bixbyite-type thulium sesquisulfide was studied in vdW-DF-cx, where its unit-cell edge length a equals 12.408 angstrom. Experiment gives Tm2S3 (Ia-3) a = 12.449 Å (θ, Mn2O3 type).

Within r²SCAN+rVV10, CoGa₃ [P4₂/mnm] is found to have a unit-cell edge length a of 6.162 angstrom and a lattice constant c of 6.368 angstrom. Experiment gives it a = 6.242, c = 6.441 Å (powder X-ray diffraction with Si internal standard).

zinc aluminate spinel [Fd3̄m] was studied in DFT (LDA), where its unit-cell edge length a equals 8.006 angstrom. Experimentally, it has a = 8.1 Å (H1_1 (spinel type), diffraction).

V₅Ge₃ [I4/mcm] was studied in BEEF-vdW, where its unit-cell edge length a equals 9.589 angstrom and its lattice constant c equals 4.842 angstrom. In experiments on it, a = 9.55, c = 4.83 Å (W5Si3 type).

filled skutterudite PrFe₄P₁₂ was studied in BEEF-vdW, where its unit-cell edge length a equals 7.829 angstrom. In experiments on it, a = 7.815 Å (X-ray diffraction).

alpha-iron tetraphosphide was studied in r²SCAN-L, where its unit-cell edge length a equals 4.637 angstrom, its b equals 13.700 angstrom, its lattice constant c equals 7.021 angstrom and its angle between the a and c axes equals 101.53 degrees.

Within DFT-HSE06, rock-salt BaS [Fm-3m] is found to have a unit-cell edge length a of 6.405 angstrom. Experimentally, it has a = 6.37 Å (rocksalt, 298 K).

Pb₂V₂O₅(SeO₃)₂ [P1̄] was studied in B3LYP, where its unit-cell edge length a equals 7.039 angstrom, its b equals 7.328 angstrom, its lattice constant c equals 10.175 angstrom, its unit-cell parameter α equals 97.83 degrees, its angle between the a and c axes equals 93.51 degrees and its lattice angle γ equals 95.70 degrees.